With LDA, we obtain for Co4CuSe8 (F-43m) (-1% biaxial strain in the (111) plane) a computed VBM–CBM gap of 0.0 eV.

With HSE12, we obtain for Al5PSb4 (R3m) (ε_biax = +1.5% in the (0001) plane) a computed VBM–CBM gap of 1.1 eV.

Calculations on Ni3PdPt4Pb4 (I4mm) (ε_biax = -1.5% in the (100) plane) with r²SCAN yield a computed VBM–CBM gap of 0.0 eV.

With PBEsol, we obtain for HfVF6 (I4/mmm) a computed VBM–CBM gap of 1.5 eV.

Calculations on C6H4ClNO (P21) (ε_biax = +2% in the (100) plane, all other strains zero) with DD-r2SCANH yield a computed VBM–CBM gap of 3.6 eV.

Calculations on Pb2Zn3S2Se3 (Imm2) with HSE06 yield a computed VBM–CBM gap of 0.7 eV.

Calculations on V2MoSe4Te2 (P3m1) (in the Ta2MoSe4Te2 lattice) with HSE06 yield a computed VBM–CBM gap of 0.0 eV.

Calculations on rhombohedral perovskite LaAlO3 ([0001], [11-20] shear strain component = +1.5%) with HSE12s yield a computed VBM–CBM gap of 5.3 eV. In the lab, unstrained LaAlO3 (R-3c) shows a band gap of 5.6 eV (single crystal, optical measurement).

Calculations on CeGd2In3 (P4/mmm) with PBEsol+U+SOC yield a computed VBM–CBM gap of 0.0 eV.

With PBEsol, we obtain for NaAs3O4I2 (Amm2) (under 8 GPa) a computed VBM–CBM gap of 0.9 eV.

Calculations on Pt4Cu3 (R3) with r2SCAN-L yield a computed VBM–CBM gap of 0.0 eV.

Calculations on Mo3Ru2Ni (P-6m2) with HSE06 yield a computed VBM–CBM gap of 0.0 eV.

With TPSSh, we obtain for MgZn3STe3 (Amm2) a computed VBM–CBM gap of 1.3 eV.

With HSEsol, we obtain for VW3Se8 (Pmm2) (ε_biax = -1.5% in the (010) plane) a computed VBM–CBM gap of 0.0 eV.

Calculations on NbAl8 (I4/mmm) with PBEsol yield a computed VBM–CBM gap of 0.0 eV.

Calculations on Cr2AgCu (P4/mmm) with HSE12 (remark: doubtful: it relaxed to a cell whose proportions differ from the given one's by over 8%) yield a computed VBM–CBM gap of 0.0 eV.

Calculations on ScAl3N4 (R3m) with HSE06 yield a computed VBM–CBM gap of 4.2 eV.

With rev-vdW-DF2, we obtain for Ti2Sn3S5Se5 (Cm) (+4.5% biaxial strain in the (001) plane) a computed VBM–CBM gap of 0.0 eV.

With r2SCAN+D3(BJ), we obtain for Ga2Al4As3Bi3 (P3m1) a computed VBM–CBM gap of 0.0 eV.

With r2SCAN+SOC, we obtain for CaLaIrZn (Amm2) (-1.5% [001] uniaxial strain) a computed VBM–CBM gap of 0.0 eV.

Calculations on TiTa4W5 (P4/mmm) with LDA (VWN) yield a computed VBM–CBM gap of 0.0 eV.

Calculations on tetragonal rutile SnO2 with PBE0 yield a computed VBM–CBM gap of 3.5 eV. Experiment gives SnO2 (P42/mnm) a band gap of 3.7 eV (rutile).

Calculations on C6H14P4O4Te2 (P-1) (ε_biax = -2.4% in the (001) plane) with HSE06+D3(BJ) yield a computed VBM–CBM gap of 1.1 eV.

Calculations on CrMnAs2 (Pmn21) (ε_biax = +1% in the (100) plane, all other strains zero) with HSE06 (remark: doubtful: it relaxed to a cell whose proportions differ from the given one's by over 8%) yield a computed VBM–CBM gap of 0.0 eV.

With TM, we obtain for Ag2Zn2F7 (C2/m) a computed VBM–CBM gap of 0.0 eV.

With r2SCANh, we obtain for Pb2O3 (R-3) a computed VBM–CBM gap of 2.1 eV.

With LAK, we obtain for NbRuCoGa (F-43m) a computed VBM–CBM gap of 0.0 eV.

With r²SCAN, we obtain for Ti7MnB8 (Cm) a computed VBM–CBM gap of 0.0 eV.

With PBEsol, we obtain for B8 MgTe (ε_biax = +3% in the (0001) plane) a computed VBM–CBM gap of 0.6 eV. Experimentally, unstrained MgTe (phase not stated) has a band gap of 3.49 eV.

With HSE06+D3(BJ), we obtain for ZrTeSe (P-3m1) a computed VBM–CBM gap of 0.0 eV.

Calculations on HfZrAg (P4/nmm) with WC yield a computed VBM–CBM gap of 0.0 eV.

With HSE06, we obtain for chalcopyrite CuAlSe2 (I-42d) (ε_biax = +3% in the (100) plane, all other strains zero) a computed VBM–CBM gap of 2.1 eV. Measurements on unstrained CuAlSe2 (chalcopyrite, I-42d) find a band gap of 2.67 eV (298 K).